ordered W0.5Mo0.5O3 in P2_1/m
functional: LDA
cell volume per atom: 14 A^3/atom

Ni2PCl in P-4m2
functional: PET-OMat-S (machine-learned potential)
cell volume per atom: 16 A^3/atom

rock-salt rubidium hydride, -1% (001) biaxial strain
functional: PBEsol
cell volume per atom: 25 A^3/atom
experiment: unstrained RbH (Fm-3m): volume 27.50 Å³/atom (diffraction)

WNb in Pm-3m
functional: PBE
cell volume per atom: 17 A^3/atom

rhombohedral antimony in R-3m
functional: LDA
cell volume per atom: 30 A^3/atom
experiment: volume 29.96 Å³/atom (4 K, diffraction)

ordered Sn0.5Ge0.5O2 in Pmn2_1
functional: rigid-ion Morse (force field)
cell volume per atom: 11 A^3/atom

cubic perovskite lanthanum cobalt oxide, at p = 7.5 GPa
functional: r2SCAN
cell volume per atom: 11 A^3/atom
experiment: LaCoO3 (Pm-3m) at ambient pressure: volume 11.15 Å³/atom (diffraction)

Al5BN6 in R3, +2.4% axial strain in the [0001] direction
functional: PBEsol
cell volume per atom: 10 A^3/atom

GaCuSSe in Cc, +1.2% (100) biaxial strain
functional: PBE
cell volume per atom: 21 A^3/atom

SnInCuO4 in Pmc2_1, at p = 10 GPa
functional: r2SCAN
cell volume per atom: 11 A^3/atom

MoTiN2 in P-3m1, P-3m1 ordering, 62% unlike pairs
functional: PBEsol
cell volume per atom: 10 A^3/atom

Fe3Pb2O5 in P2/m
functional: PBE+U
cell volume per atom: 15 A^3/atom

GdNi9Sn2 in P4/mbm
functional: PBE+U
cell volume per atom: 14 A^3/atom

Zn2Hg3MgS6 in P3m1, -0.75% axial strain in the [0001] direction
functional: MACE-MPA-0+D3(BJ) (machine-learned potential)
cell volume per atom: 23 A^3/atom

PdPtTi2Si2 in Pmn2_1, +1.2% axial strain in the [001] direction
functional: PBE
cell volume per atom: 15 A^3/atom

SbTaC2 in P6_3mc
functional: PET-MAD-S 1.6 (machine-learned potential)
remark: doubtful: it relaxed to a cell whose proportions differ from the given one's by over 8%
cell volume per atom: 19 A^3/atom

YSc2N3 in Immm, -0.5% uniaxial strain along [100]
functional: r2SCAN
cell volume per atom: 13 A^3/atom

3R-molybdenum diselenide
functional: GFN1-xTB (tight binding)
remark: doubtful: it relaxed to a cell whose proportions differ from the given one's by over 8%
cell volume per atom: 20 A^3/atom

Mg2GeO4 in Fd-3m
functional: PBEsol
cell volume per atom: 10 A^3/atom
experiment: volume 10.01 Å³/atom (diffraction)

Ir2Co3Si10 in R-3m, -2.4% (010) biaxial strain
functional: PET-OMat-S (machine-learned potential)
cell volume per atom: 14 A^3/atom

NiFe2MnB2 in Fmm2
functional: PBEsol
cell volume per atom: 9 A^3/atom

InPd in P-6m2
functional: PBE
cell volume per atom: 19 A^3/atom

ordered ZrGe0.5Si0.5O4 in I-4, -2% (100) biaxial strain
functional: rigid-ion Morse (force field)
cell volume per atom: 10 A^3/atom

CdLa2GeO6 in P4/mmm
functional: MACE-MPA-0 (machine-learned potential)
cell volume per atom: 13 A^3/atom

ZnCoNbY in Amm2
functional: PBE
cell volume per atom: 18 A^3/atom

Ga2Ge4O11 in P-1
functional: rev-vdW-DF2
cell volume per atom: 15 A^3/atom

B1 lanthanum nitride
functional: PET-OMAD-S (machine-learned potential)
cell volume per atom: 18 A^3/atom
experiment: volume 18.30 Å³/atom (diffraction)

Ag2Au2Ni7Gd in R-3m
functional: PBE+U
cell volume per atom: 15 A^3/atom

Ta2O5 in Pmmn, -1% biaxial strain in the (010) plane
functional: MACE-MPA-0+D3(BJ) (machine-learned potential)
cell volume per atom: 14 A^3/atom
experiment: unstrained Ta2O5 (Pmmm): volume 12.73 Å³/atom (diffraction)

ZrAl2CaO6 in R32
functional: PBEsol
cell volume per atom: 10 A^3/atom

AsI3 in R-3
functional: r²SCAN+D3(BJ)
cell volume per atom: 39 A^3/atom
experiment: volume 40.19 Å³/atom (diffraction)

TiSiP2I2 in Pm, at p = 1 GPa
functional: rev-vdW-DF2
cell volume per atom: 24 A^3/atom